{"compound": "hexagonal-diamond Ge", "space_group": "#194", "method": "r2SCAN", "volume per atom [A^3/atom]": 22.8, "lab value": "Ge (Fd-3m): volume 22.64 Å³/atom (298 K, diffraction)"}
{"compound": "Li2PtH4", "space_group": "#139", "method": "PBEsol", "cell length a [Å]": 4.751, "unit cell dimension c [Å]": 5.735}
{"compound": "MnPtTe2 (10-10) surface", "space_group": "#164", "system": "3.7-Å-thick slab", "method": "PBE", "electron work function [eV]": 4.49}
{"compound": "YNiAl (10-10) surface", "space_group": "#189", "system": "12.1-Å-thick slab", "method": "WC", "remark": "doubtful: it includes the strain energy of another functional's geometry", "surface energy [J m⁻²]": 1.81}
{"compound": "defect stannite ZnIn2Se4 (101) surface", "system": "15.7-Å-thick slab", "method": "PBE", "average distance from each atom to its closest neighbor [Å]": 2.514, "slab thickness between the outermost nuclei [Å]": 14.65, "minimum atomic pair distance r_min [Å]": 2.415}
{"compound": "Cd2NF", "space_group": "R-3m", "system": "(11-20) surface, 6.9 Å film", "method": "PW91", "remark": "doubtful: it includes the strain energy of another functional's geometry", "surface energy [J m⁻²]": 0.80}
{"compound": "BaAg2SnS4", "space_group": "I222", "method": "PBE", "volume per atom [A^3/atom]": 26.2, "lab value": "volume 24.78 Å³/atom (diffraction)"}
{"compound": "Mo2Ag2Cu", "space_group": "#107", "system": "neutral Ag-on-Cu antisite (Ag_Cu), 25-atom cell, μi = μi(pure element)", "method": "r2SCAN", "E_f [eV]": 0.57}
{"compound": "Sn3SeTe2", "space_group": "#164", "system": "Sb atom occupying a Se lattice site (Sb_Se), -0.75% (0001) biaxial strain ({111} of the parent cubic lattice), 1 out of 4 replaced", "method": "PBEsol", "cell length a [Å]": 4.341, "unit cell dimension c [Å]": 10.80, "average distance from the dopant site to its 6 nearest neighbors [Å]": 3.022, "relative change in mean atomic volume [%]": 0.500}
{"compound": "GeSiC", "space_group": "P3m1", "system": "(11-20) surface, 5.0 Å film", "method": "PET-OMat-S (machine-learned potential)", "surface energy [J m⁻²]": 1.14}
{"compound": "AlSi5Ge6", "space_group": "Cm", "system": "far pair", "method": "PBE", "pair association energy (negative favors association) [eV]": 0.150}
{"compound": "MnBi2Se2Te2", "space_group": "#160", "method": "LDA", "harmonic mean of the directional hole effective masses [m_0]": 0.118, "maximum site-projected spin moment [μ_B]": 4.606}